Calculated properties

Q: What does HSEsol give for cubic SrZrO3?
A: The calculated band gap is 4.8 eV.

Task: estimate the GW (G0W0@PBEsol) result for rock-salt SrTe (Fm-3m).
Answer: calculated band gap 2.7 eV
When it is measured, the smallest direct gap is 3.6 eV (optical spectroscopy).

Q: What does vdW-DF-cx give for BaSrTi2O6 (P4/mmm) (shear strain of +3% between the [110] and [001] directions)?
A: The calculated band gap is 1.8 eV.
Experimentally, Ba0.5Sr0.5TiO3 (alloy, Pm-3m) has an optical gap of 3.2 eV (film, spin-coated at 8000 rpm on Si, annealed at 850 C, Tauc plot from reflectance).

Task: estimate the DFT-PBEsol result for SrCaMn2O6 (P4/mmm) (remark: not the ground state).
Answer: calculated band gap 0.0 eV

Task: estimate the DFT-PBE result for SC16 GaAs.
Answer: calculated band gap 0.0 eV
As measured, GaAs (phase not stated) has a band gap of 1.42 eV (298 K, direct, intrinsic).

Q: What does WC give for PbZnSeTe (P3m1)?
A: The calculated band gap is 0.4 eV.

Task: estimate the GW (G0W0@PBE) result for SbBr3 (R-3).
Answer: calculated band gap 3.4 eV

Task: estimate the PBE0 result for wurtzite SiGe (P63mc) (biaxial ε_∥ = -2.4%, (11-20) plane) (remark: doubtful: the step to a band edge, which was taken from another method's bands, may not hold here).
Answer: calculated band gap 1.1 eV
In experiments on Si0.5Ge0.5 (alloy, amorphous), the optical gap is 1.45 eV (film, hydrogenated a-Si,Ge:H, about 50 at.% Ge, glow discharge, Tauc plot).

Q: What does WC give for LaLuAl2O6 (P4/mmm)?
A: The calculated band gap is 3.2 eV.

Q: What does DFT-PBEsol give for Ru2RhNi (P3m1)?
A: The calculated band gap is 0.0 eV.

Task: estimate the DFT-r2SCAN result for CdSb (F-43m).
Answer: calculated band gap 0.0 eV
In the lab, CdSb (Pbca) shows a band gap of 0.45 eV (300 K, quoted from Ermanis and Miller).

Q: What does DFT-HSE06 give for α-Si3N4 (P31c) (-2.25% biaxial strain in the (0001) plane, other dimensions held)?
A: The calculated band gap is 6.4 eV.
As measured, unstrained Si3N4 (P31c) has an optical gap of 5.6 eV (powder, diffuse reflectance edge).